Simulation summary

Calculations on MgPt2Zn2Ga2 in R-3m with DFT (PBEsol) yield a lowest optical phonon at the zone centre (negative if imaginary) of 54.34 cm⁻¹, a resistivity from phonons at 300 K (in the basal plane) of 6.303 μΩ cm, a resistivity from phonons at 300 K (along c) of 33.09 μΩ cm, an electron-phonon coupling constant λ of 0.345 and an electrons' mean free path at 300 K of 14.70 nm. With CAM-B3LYP, we obtain for Rb2CdF2I2 in I4/mmm (-1.5% biaxial strain in the (001) plane) a computed band gap of 6.4 eV. Calculations on In3GaAlN5 in R3m with DFT (r2SCAN) (remark: without LO-TO splitting) yield a top optical phonon of 782 cm-1. With GW (G0W0@PBEsol), we obtain for VGeP in I4mm a density of states within about 0.2 eV of the Fermi level of 0.499 states/eV per atom and a mean Fermi velocity of 4.074 10⁵ m/s. Calculations on Y3Cu3SiGe2 in P-62m with r2SCAN+D3(BJ) yield a volume of 18 Å³/atom. Calculations on Y2Co2RhGe in C2/m with DFT (r2SCAN) yield an energy of formation of -0.5 eV/atom. Calculations on Sr3V2O8 in R-3m (+3% biaxial strain in the (10-10) plane, other dimensions held) with DFT (r2SCAN) yield a mean distance to the nearest neighbour of 1.906 Å, a shortest distance from V to its first shell of neighbours of 1.702 Å and a longest distance from V to its first shell of neighbours of 1.724 Å. Calculations on PbCd3Se2S2 in C2 with MS1 yield a mean electron mass of 0.83 m_e. With DFT (PBEsol), we obtain for Cr3FeAl4 in P4/mmm (remark: not the ground state) a density of 5.096 g/cm³, a mean distance to the nearest neighbour of 2.552 Å, a lattice constant a of 2.973 Å, a lattice constant c of 11.79 Å and a mean distance from the Cr site to its 14 nearest neighbours of 2.757 Å. With DFT (PBEsol), we obtain for ScIn2AlN4 in R3m (+2% biaxial strain in the (0001) plane) an energy relative to the unstrained cell of 11.89 meV/atom and a mean in-plane stress, positive in tension of 8.566 GPa. Calculations on MgNbRuIr in F-43m with DFT-LDA yield a longitudinal speed of sound in a polycrystal of 5.774 km/s, a transverse speed of sound in a polycrystal of 3.097 km/s and an elastic Debye temperature of 419.0 K. Calculations on YCr2SiP in I4mm with DFT (r2SCAN) (remark: not the ground state) yield a density of states within about 0.2 eV of the Fermi level of 0.589 states/eV per atom, a spin polarisation near the Fermi level of -31.43 % and a largest spin moment on one atom of 2.323 μB. With hybrid DFT (HSE06), we obtain for ZrSn2CuN in P4/mmm an elastic constant C11 of 104.5 GPa, an elastic constant C12 of 64.87 GPa, an elastic constant C13 of 56.25 GPa, an elastic constant C33 of 320.3 GPa and an elastic constant C44 of -18.93 GPa. When unstrained SiS2 (I-42d) is measured, the volume is 21.34 Å³/atom (diffraction). With rVV10, we obtain for CdI2-type SiS2 (+1.5% biaxial strain in the (0001) plane) a volume of 19 Å³/atom. Calculations on BeHg3TeS3 in R3m with evGW0@r2SCAN yield a computed smallest direct gap of 1.247 eV. Calculations on Ga2AlBP4 in Amm2 (-4.5% uniaxial strain along [010], other dimensions held) with DD-RSH-CAM yield a computed smallest direct gap of 1.458 eV. Calculations on chalcopyrite CuBS2 with DFT (PBEsol) yield a volume of 14 Å³/atom. Calculations on BaLaAg2Sb2 in P-3m1 (on the lattice of BaLaPd2Sb2) with DFT (r2SCAN) yield a computed band gap of 0.0 eV. Calculations on K2CuAs in Cmcm with r2SCAN+D3(BJ) yield an energy of formation of -0.5 eV/atom. Calculations on Ag2Cu3Al2 in C2/m (-2% uniaxial strain along [001]) with DFT (PBEsol) yield a density of states within about 0.2 eV of the Fermi level of 0.264 states/eV per atom, an energy relative to the unstrained cell of 0.623 meV/atom and a uniaxial stress, positive in tension of -0.454 GPa. As measured, P2Se5 (P21/c) has a volume of 26.97 Å³/atom (295 K, diffraction). With DFT (PBEsol), we obtain for P2Se5 in Fdd2 a volume of 34 Å³/atom. Calculations on AgRuGa in Pmmm with hybrid DFT (HSE06) yield a volume of 18 Å³/atom. Calculations on Ti2Se in P4/nmm with DFT (r2SCAN) yield a density of 5.166 g/cm³, a mean distance to the nearest neighbour of 2.648 Å, a lattice constant a of 3.451 Å, a lattice constant c of 9.430 Å and a mean distance from the Ti site to its 10 nearest neighbours of 2.842 Å. With DFT (PBEsol), we obtain for Zr6CN5 in P-3m1 a lowest optical phonon at the zone centre (negative if imaginary) of 96.93 cm⁻¹, a resistivity from phonons at 300 K (in the basal plane) of 13.62 μΩ cm, a resistivity from phonons at 300 K (along c) of 17.53 μΩ cm, an electron-phonon coupling constant λ of 0.604 and an electrons' mean free path at 300 K of 6.521 nm.